Simulation summary

1. Mg2CoCu3 (space group R-3m): r2SCAN+rVV10 cell volume per atom 13.5 Å^3/atom
2. Ba3MgO4 (space group Pm-3m): rigid-ion Morse (force field) cell volume per atom 18.9 Å^3/atom
3. MgLuAlO4 (space group Imma): r²SCAN cell volume per atom 11.5 Å^3/atom
4. La2BCl (space group R-3m): r²SCAN cell volume per atom 26.0 Å^3/atom
5. GaAl3As4 (space group P-43m), biaxially strained by +1.5% in the (001) plane: GFN1-xTB (tight binding) cell volume per atom 22.5 Å^3/atom
6. Na4ZnAsP (space group R3m): PET-OMat-S (machine-learned potential) cell volume per atom 26.3 Å^3/atom
7. Be4Si3CN8 (space group C2): r²SCAN cell volume per atom 8.1 Å^3/atom
8. W5Mo (space group P-3m1): r²SCAN cell volume per atom 15.9 Å^3/atom
9. Au3In (space group I4/mmm): SOGGA cell volume per atom 17.6 Å^3/atom [lab value: Au3In (Pmmn): volume 17.98 Å³/atom (diffraction)]
10. Al3PBiSb (space group P3m1): LDA cell volume per atom 26.2 Å^3/atom
11. TeAsI (space group P3m1): LDA cell volume per atom 30.5 Å^3/atom
12. TaO (space group P4/nmm): LDA cell volume per atom 11.1 Å^3/atom [lab value: TaO (Fm-3m): volume 10.81 Å³/atom (diffraction)]
13. Hf2TiGeC4 (space group P3m1): GGA-PBEsol cell volume per atom 14.1 Å^3/atom
14. NaAsCO (space group R-3): r²SCAN (remark: doubtful: two programs disagree under PBEsol) cell volume per atom 18.3 Å^3/atom
15. BaLaAg2Sn2 (space group P-3m1): r²SCAN cell volume per atom 29.5 Å^3/atom
16. ScAs3Se4Te2 (space group Cm): rVV10 cell volume per atom 26.9 Å^3/atom
17. LiBiOSe (space group P4/nmm), -1.5% biaxial strain in the (001) plane: SevenNet-l3i5+D3(BJ) (machine-learned potential) cell volume per atom 17.2 Å^3/atom
18. SiSTe (space group R-3m): rVV10 cell volume per atom 23.3 Å^3/atom
19. In4NP2As (space group Pmm2): GGA-PBEsol cell volume per atom 23.1 Å^3/atom
20. SrNbNO2 (space group I4cm): optB88-vdW cell volume per atom 13.7 Å^3/atom
21. AsSeBr (space group R3m): PET-OMat-S+D3(BJ) (machine-learned potential) cell volume per atom 25.9 Å^3/atom
22. delafossite copper indium oxide, under uniaxial strain of -0.75% in the [11-20] direction: GGA-PBEsol cell volume per atom 13.6 Å^3/atom [lab value: unstrained CuInO2 (R-3m): volume 13.60 Å³/atom (diffraction)]
23. Ag3In2Ge (space group P6/mmm): GGA-PBEsol cell volume per atom 21.5 Å^3/atom
24. Ga2TeS (space group R3m): PET-OMat-S+D3(BJ) (machine-learned potential) cell volume per atom 25.7 Å^3/atom
25. CsMg2GaSe4 (space group I-42m): r2SCAN+D3(BJ)-ATM cell volume per atom 28.2 Å^3/atom
26. Mg4CdSSe4 (space group Imm2): r²SCAN cell volume per atom 26.0 Å^3/atom
27. Ba2CuS3 (space group Immm): MACE-MPA-0 (machine-learned potential) cell volume per atom 27.6 Å^3/atom
28. Ba2Ca2P2O (space group I4/mmm): GGA-PBEsol cell volume per atom 24.9 Å^3/atom
29. Pt4AgCu5 (space group Pmmm): GGA-PBEsol cell volume per atom 13.4 Å^3/atom
30. lanthanum niobate (space group I41/a), biaxially strained by +1.6% in the (001) plane: MACE-MPA-0 (machine-learned potential) cell volume per atom 14.8 Å^3/atom [lab value: unstrained LaNbO4 (C2/c): volume 13.95 Å³/atom (diffraction)]
31. tetrapalladium sulfide (space group P-421c), under uniaxial strain of +3.6% in the [100] direction: HSE03 cell volume per atom 15.1 Å^3/atom
32. TaVPd2 (space group P4mm): PET-MAD-S 1.6 (machine-learned potential) cell volume per atom 15.3 Å^3/atom